Compound  Space group  Case  Functional  Result  experimental value
rock salt CHf  #225  Rh_Hf, sublattice concentration 1/16  PBEsol+U  density of states N(E) averaged over approximately EF ± 0.4 eV 0.239 states/eV per atom  -
InMg₂O₆V  #146  neutral vanadium on the In site, 40 atoms per supercell  DFT (PBEsol)  total spin moment ms of the cell 1.999 Bohr magnetons; largest on-site spin moment 0.443 Bohr magnetons  -
CoCu₁₀Ni₃  #5  -  DFT (PBEsol)  computed VBM–CBM gap 0.0 eV  -
C15 NbCo2  Fd-3m  As substituting for Co, 1 in 16  DFT (LDA)  density of states N(E) averaged over approximately EF ± 0.4 eV 1.446 states/eV per atom  -
TiHfCN  P4/mmm  (110) surface, 8.8 Å film  DFT (r2SCAN)  density of states N(E) averaged over approximately EF ± 0.2 eV 0.217 states/eV per atom  -
MnNb₈(100)  #139  19.3 Å thick film  DFT (r2SCAN)  average nearest-neighbor distance 2.718 Å; extent of the slab's atomic coordinates along the surface normal 17.59 Å; shortest interatomic distance 2.544 Å  -
BiS₁₅Ta₈  #160  -  HSE06+D3(BJ)  density of states N(E) averaged over approximately EF ± 0.4 eV 0.402 states/eV per atom  -
Pb₃SSe₃Sn  #25  neutral V_Pb (site 1 of 3), 32 atoms per supercell  hybrid DFT (HSE06)  computed highest occupied to lowest unoccupied eigenvalue gap 0.000 eV  -
rhombohedral CoLa₂MnO₆(112̄0)  -  5.5 Å thick film  DFT (r2SCAN)  ionisation energy 5.2 eV  -
monoclinic Cu₂S₃Si  -  -  TASK  computed largest energy gap near the Fermi level 2.195 eV; computed highest occupied to lowest unoccupied eigenvalue gap 2.195 eV  band gap = 2.56 eV (powder)
I₂Se₂Zr  #12  two-dimensional crystal, 4-layer-thick film  HSE06+D3  CBM depth below vacuum 4.2 eV  -
Au₂MgY  #194  Pb_Mg, sublattice concentration 1/8  DFT (r2SCAN)  density of states N(E) averaged over approximately EF ± 0.4 eV 0.492 states/eV per atom  -